DFT results

r2SCAN run on CsCdBi in P4/nmm finished: min. optical phonon freq. at Γ (imag. as negative) = 12.82 cm^-1
PBEsol run on alpha-LiIO₃, biaxially strained by +0.8% in the (0001) plane finished: min. optical phonon freq. at Γ (imag. as negative) = 106.2 cm^-1, orientation-averaged phonon thermal conductivity at 300 K = 2.217 W/(m·K), phonon thermal conductivity perpendicular to the c-axis at 300 K = 2.126 W/(m·K), c-axis κ_lat at 300 K = 2.401 W/(m·K), average lattice thermal conductivity of the isotopically pure crystal at 300 K = 2.221 W/(m·K) [measured: unstrained LiIO3 (P63): thermal conductivity = 1.27 W/(m K) (in the basal plane, 298 K), thermal conductivity = 0.65 W/(m K) (along c, 298 K); unstrained LiIO3 (α, P63): thermal conductivity = 1.27 W/(m K) (single crystal, in the basal plane)]
PBEsol run on Mg₃ZnO₄ in Pmm2, pressure: 4 GPa finished: min. optical phonon freq. at Γ (imag. as negative) = 84.11 cm^-1, orientation-averaged phonon thermal conductivity at 300 K = 29.87 W/(m·K), average lattice thermal conductivity of the isotopically pure crystal at 300 K = 31.03 W/(m·K)
r2SCAN+D3(BJ) run on RbK₂ScCl₆ in R3̄, [112̄0] axis strained uniaxially by +0.5% finished: min. optical phonon freq. at Γ (imag. as negative) = 59.96 cm^-1, average electronic part of the relative permittivity = 2.483, directionally averaged long-wavelength refractive index = 1.576
PBEsol run on CdZn₃Se₂Te₂ in R3m, [112̄0] axis strained uniaxially by +2.25% finished: min. optical phonon freq. at Γ (imag. as negative) = 27.08 cm^-1
MACE-MPA-0 (machine-learned potential) run on RbZnP in P6₃/mmc finished: min. optical phonon freq. at Γ (imag. as negative) = 49.32 cm^-1
r2SCAN run on CaIn₂SiGe in C2/m finished: min. optical phonon freq. at Γ (imag. as negative) = 52.08 cm^-1
HSE06 run on Lu₂Ti₂O₇ in C2/m finished: min. optical phonon freq. at Γ (imag. as negative) = 103.8 cm^-1
LC-ωPBE+SOC run on Cs₄Zn₂SnSi in Amm2 finished: min. optical phonon freq. at Γ (imag. as negative) = 33.47 cm^-1
MACE-MPA-0+D3(BJ) (machine-learned potential) run on Cd₃ZnO₄ in P4̄3m finished: min. optical phonon freq. at Γ (imag. as negative) = 68.95 cm^-1
PET-OMAD-S (machine-learned potential) run on SnGe₈Si₃ in P3m1 finished: min. optical phonon freq. at Γ (imag. as negative) = 36.65 cm^-1
MACE-MPA-0 (machine-learned potential) run on Au2ZnSnSeTe3 in Cm finished: min. optical phonon freq. at Γ (imag. as negative) = 11.32 cm^-1
r2SCAN run on YSc₂GaN₄ in Cmmm finished: min. optical phonon freq. at Γ (imag. as negative) = 43.98 cm^-1
PBEsol run on CdAg₂TiS₄ in I4̄ finished: min. optical phonon freq. at Γ (imag. as negative) = 31.62 cm^-1
PET-OMAD-S (machine-learned potential) run on Pb₅SnS₂Te₄ in Pm, biaxially strained by -2.4% in the (100) plane finished: min. optical phonon freq. at Γ (imag. as negative) = 29.80 cm^-1
r2SCAN run on AuGeBi in P3m1 finished: min. optical phonon freq. at Γ (imag. as negative) = 73.81 cm^-1